At the DFT-PBEsol level, thortveitite-type magnesium pyroarsenate in No. 12 shows a density of 3.944 g/cm³, a mean distance to the nearest neighbour of 1.766 Å, a lattice constant a of 6.476 Å, a lattice constant b of 8.612 Å, a lattice constant c of 4.801 Å and a β of the conventional cell of 102.5 °. When it is measured, the density is 3.982 g/cm³ (thortveitite type, directly measured density) and a = 6.567, b = 8.524, c = 4.739 Å (X-ray diffraction, on the paper's own axes).
At the DFT-PBEsol level, B20 RuGe in P213 (-3% uniaxial strain along [110], other dimensions held) (remark: doubtful: the gap is so narrow that the bands may be crossed or inverted) shows a computed band gap of 0.05 eV. When unstrained RuGe (B20 cubic, P213) is measured, the band gap is 0.15 eV (ceramic, electrical resistivity).